First-principles data

compound	symmetry	system	method	remark	result	measured
HgZn3Se4	#160	-	DFT (PBEsol)	doubtful	Tr(κL)/3 at 300 K 2.194 W/m·K; κL,c(300 K) 0.862 W/m·K; isotropic average of the lattice thermal conductivity tensor at 300 K in the absence of isotopic disorder 2.252 W/m·K	-
RuPt7	#225	-	hybrid DFT (HSE06)	-	enthalpy of formation 0.05 eV atom⁻¹	-
Pt3Sn4	C2/m	-	hybrid DFT (HSE06)	-	theoretical Eg 0.00 eV	-
GaP	P42/mnm	-	SevenNet-l3i5 (machine-learned potential)	-	mean atomic volume 22.1 Å³ per atom	GaP (F-43m): volume 20.24 Å³/atom (diffraction)
CaMg2S3	#164	-	DFT-LDA	-	electron band mass 0.48 m₀	-
SnGeSi2O8	Immm	-	hybrid DFT (HSE06)	-	theoretical Eg 4.60 eV	-
BaCu3B2	#191	-	r2SCAN+SOC	-	theoretical Eg 0.00 eV	-
NaYIn2I6	#146	-	SevenNet-0 (machine-learned potential)	-	lowest zone-centre optic mode frequency (negative when imaginary) 26.29 cm^-1	-
smithsonite (ZnCO3)	#167	-2% (11-20) biaxial strain	PET-MAD-S 1.6 (machine-learned potential)	-	mean atomic volume 9.1 Å³ per atom	unstrained ZnCO3 (R-3c): volume 9.39 Å³/atom (diffraction)
B3P2Sb	#156	-	DFT (PBEsol)	-	mean atomic volume 13.6 Å³ per atom	-
Ca2Pd3Sn2	#160	-	OFR2	-	mean atomic volume 20.9 Å³ per atom	-
Cs2TiF4Cl2	#12	-0.8% (001) biaxial strain	DFT (PBEsol)	-	cell parameter along the b axis 6.797 Å; average nearest-neighbor distance 2.242 Å; shortest F–neighbor distance in the first coordination shell 1.855 Å; longest F–X distance (X = first-shell neighbor) 1.855 Å	-
ZnNi2AuN	#123	-	r2SCAN+rVV10	-	enthalpy of formation -0.06 eV atom⁻¹	-
Ir3WO8	#71	-	MACE-MPA-0 (machine-learned potential)	-	bulk modulus B0 257 GPa	-
Sr2FeO2Cl2	#139	-	SevenNet-l3i5 (machine-learned potential)	-	mean atomic volume 18.9 Å³ per atom	-
InAlPSb	Pmm2	at 1.5 GPa	hybrid DFT (HSE06)	-	theoretical Eg 0.94 eV	-